Calculations on BaCaNi4Ge2 (P-6m2) with r2SCAN yield an average volume per atom of 19.0 Å^3/atom. With r2SCAN, we obtain for CaMgSi (F-43m) an average volume per atom of 25.5 Å^3/atom. Experimentally, CaMgSi (Pnma) has a volume of 22.68 Å³/atom (100 K, diffraction).